Calculated properties

SnGe₅S₆ (P2/m) was studied in r2SCAN meta-GGA, where its a equals 6.707 Å, its unit-cell parameter b equals 3.861 Å, its c-axis lattice parameter equals 9.465 Å, its density equals 4.568 g/cm3, its average nearest-neighbor distance equals 2.671 Å and its lattice angle β of the conventional cell equals 90.10 °. Within HSE06 hybrid DFT, SnFe₄Hf₃ (R-3m) (lattice fixed to that of Hf₃Fe₄Al) is found to have a calculated E_g (direct) of 1.339 eV. Ta₂MnSe₄ (C2/m) was studied in DFT (PBEsol), where its mean atomic volume equals 19.2 Å^3/atom. Pb₃SSeTe (Imm2) was studied in BLYP, where its directional harmonic mean hole mass ⟨1/m_h*⟩⁻¹ equals 0.161 m0. NiPt₂Fe₃Mn₂ (Pmm2) (P = 6 GPa) was studied in PBEsol+DMFT (remark: not the ground state), where its largest long-lived d-shell local moment in the paramagnetic state equals 3.620 μB and its highest instantaneous on-site magnetic moment of the d electrons equals 3.775 μB. Within r2SCAN+D3(BJ)-ATM, XeCl₄ (I4/m) (P = 4 GPa) is found to have a mean atomic volume of 27.3 Å^3/atom. AlTaK₂O₆ (P4/mmm) (P4/mmm-ordered, unlike-pair fraction 67%) was studied in r2SCAN meta-GGA, where its density equals 5.302 g/cm3 and its average nearest-neighbor distance equals 2.094 Å. Cr3Re4 (I4/mmm) was studied in r2SCAN meta-GGA, where its N(E) within ~0.2 eV of E_F equals 0.949 states/eV per atom. Within r2SCAN meta-GGA, Cd₂SrAs₂ (P-3m1) (+0.8% uniaxial strain parallel to [0001]) is found to have a mean atomic volume of 26.0 Å^3/atom. AlGaIn₂N₄ (P3m1) was studied in GW (G₀W₀@PBE), where its calculated E_g (direct) equals 1.036 eV. Within DFT (PBEsol), Al₅PdY (P4/mmm) (-1% uniaxial strain parallel to [100]) is found to have a N(E) within ~0.2 eV of E_F of 0.314 states/eV per atom, a strain energy E_s of 1.022 meV/atom and a uniaxial stress σ (positive in tension) of -1.814 GPa. wurtzstannite copper zinc silicon selenide was studied in SOGGA11-X, where its calculated bandgap energy equals 3.65 eV. Measurements on Cu2ZnSiSe4 (Pmn21) find a band gap of 2.2 eV (wurtz-stannite, 300 K, indirect). Within DFT (PBEsol), Ga₂NiRh₂MnTi₂ (P-4m2) (remark: without LO-TO splitting) is found to have a maximum zone-center phonon frequency (no LO-TO splitting) of 305 cm⁻¹. niobium disulfide (R-3m) (-2% uniaxial strain parallel to [11-20]) was studied in HISS, where its calculated bandgap energy equals 0.00 eV. In the lab, unstrained NbS2 (phase not stated) shows a band gap of 0 eV (a metal, no gap). Within r2SCAN+rVV10, PbSrCu₂Lu₂S₆ (Amm2) is found to have a directional harmonic mean hole mass ⟨1/m_h*⟩⁻¹ of 1.198 m0. Within EAM (force field), Co₃Ti (Fm-3m) is found to have a mean atomic volume of 12.5 Å^3/atom. In experiments on Co3Ti (Pm-3m), the volume is 11.38 Å³/atom (diffraction).